GeNi₃Si₃Ti in Pm
functional: MACE-MPA-0 (machine-learned potential)
bulk modulus: 141 GPa

Cd4S3Se in P3m1
functional: r2SCAN meta-GGA
electron band mass: 0.14 m0

GaSSeTl in P4/mmm
functional: DFT (PBE)
mean density of states in a window of roughly ±0.2 eV centred on EF: 0.438 states/eV per atom
Fermi-surface average of vF: 8.441 10⁵ m/s

VW3 in Cmmm
functional: r2SCAN meta-GGA
calculated energy gap: 0.00 eV

BiKO₂ in R3̄m
functional: HSE06@PBE
calculated smallest valence-to-conduction band gap at the same k-point: 2.846 eV

Au₂ClI₅Rb₂ in Cm, biaxially strained by -1% in the (100) plane
functional: r2SCAN meta-GGA
remark: doubtful: the result may have an error that comes from the set-up or the analysis
electron band mass: 0.21 m0

AlAs₆Ga₅ in Cm
functional: DFT (PBE)
electron band mass: 0.03 m0

HgSe₂Te₂Zn₃ in Pmm2, biaxially strained by +1% in the (001) plane
functional: HSE06@PBE
calculated energy gap: 1.10 eV

Al₃In₄N₈Sc in Cm
functional: DFT-LDA
calculated smallest valence-to-conduction band gap at the same k-point: 0.993 eV

AuInTe2 in P-6m2, at 2 GPa
functional: PBE+D4
mean density of states in a window of roughly ±0.4 eV centred on EF: 0.433 states/eV per atom

BaMn₂P₂ in I4/mmm
functional: SevenNet-0 (machine-learned potential)
volume: 18.8 Å³/atom

C₈GeSi₇ in P3m1, uniaxial strain ε = -1.5% along [0001]
functional: DFT (PBE)
electron band mass: 0.35 m0

Ruddlesden-Popper Ba₂O₄Pb in I4/mmm, P = 15 GPa
functional: PET-OMat-S (machine-learned potential)
wavenumber of the lowest-lying optical phonon at the Brillouin zone centre (negative if imaginary): 96.36 cm⁻¹

B₄Co₁₁Nd₃ in P6/mmm
functional: DFT (PBE)
volume: 12.3 Å³/atom
measured: volume 12.37 Å³/atom (diffraction)

SnSi4C5 in P3m1, -1.2% biaxial strain in the (0001) plane
functional: DFT (PBE)
remark: without LO-TO splitting
ω_max(Γ): 915 cm⁻¹

wurtzite AsGa
functional: DFT (PBEsol)
polycrystalline longitudinal elastic wave velocity vl: 4.901 km/s
transverse sound velocity vt of the polycrystalline aggregate: 2.804 km/s
ΘD (elastic): 326.1 K
measured: AsGa (F-43m): longitudinal speed of sound 5.24 km/s, transverse speed of sound 3.35 km/s (300 K); AsGa (phase not stated): Debye temperature 345 K (listed as high-temperature value)

GaIn₃SSe₃, 2D sheet, both in-plane lattice constants changed by -1.5%
functional: DFT (PBE)
calculated energy gap: 1.86 eV

rock-salt ScN in Fm-3m
functional: LAK
calculated smallest valence-to-conduction band gap at the same k-point: 1.465 eV
measured: smallest direct gap 2.1 eV (rock-salt)

BiBr₂F₂Na in P4mm, biaxially strained by +1% in the (001) plane
functional: DFT (PBE)
volume: 20.3 Å³/atom

Ta3VW2N6 in Pmm2
functional: r2SCAN meta-GGA
calculated energy gap: 0.00 eV

N₃TaV₂ in I4/mmm
functional: r2SCAN meta-GGA
ΔHf: -1.13 eV atom⁻¹

B32 CdLi
functional: DFT (PBEsol)
density: 5.491 g/cm^3
average distance from each atom to its closest neighbor: 2.862 angstrom
a: 6.610 angstrom
average distance from the Cd site to its 8 nearest neighbors: 2.862 angstrom
measured: a = 6.703 Å (cubic)

CrPSe₄, 2D sheet, both in-plane lattice constants changed by +6%
functional: DFT (PBE)
electron affinity (EA): 5.19 eV

F₂Ge in Pnma, biaxially strained by -1.5% in the (001) plane
functional: PBE0@PBE
calculated smallest valence-to-conduction band gap at the same k-point: 6.330 eV

Ag₂AuCu₃ in Fmm2
functional: DFT (PBEsol)
remark: doubtful
mean density of states in a window of roughly ±0.2 eV centred on EF: 0.267 states/eV per atom

Mn2NiAu in P4/mmm
functional: DFT (PBE)
mean density of states in a window of roughly ±0.2 eV centred on EF: 0.680 states/eV per atom
Fermi-surface average of vF: 4.317 10⁵ m/s
DOS spin polarization near EF: -49.40 %
maximum site-projected spin moment: 3.664 μ_B

FeO₂Sr in P4/mmm, biaxially strained by +0.8% in the (001) plane
functional: DFT (PBEsol)
volume: 12.9 Å³/atom
measured: unstrained FeO2Sr (P4/mmm): volume 13.84 Å³/atom (diffraction)

B2 MgAg in Pm-3m
functional: WC
mean density of states in a window of roughly ±0.2 eV centred on EF: 0.285 states/eV per atom
Fermi-surface average of vF: 12.86 10⁵ m/s
direction-averaged ωp: 8.504 eV
direction-averaged ρλ: 9.133 10⁻¹⁶ Ω m²

Cr₂F₂GeO₄ in Pnma
functional: vdW-DF-C09
remark: not the ground state; doubtful: it includes the strain energy of another functional's geometry
ΔHf: -2.15 eV atom⁻¹

AlN₂Sc in P3m1, uniaxial strain ε = -2.4% along [112̄0]
functional: PET-OMAD-S (machine-learned potential)
volume: 12.2 Å³/atom

S₅Sc₂Zn₂ in P3̄m1
functional: HSE06 hybrid DFT
calculated smallest valence-to-conduction band gap at the same k-point: 2.773 eV

Hf₃S₆Se₄Ta₂ in P3m1, biaxially strained by +2.4% in the (0001) plane
functional: PBE+D3(BJ)
out-of-plane strain normal to (0001): -1.035 %